Crystal & Method & Volume [Å³/atom] & experiment \\
\hline
L10 NiFe & r²SCAN & 11 & volume = 11.49 Å³/atom (diffraction) \\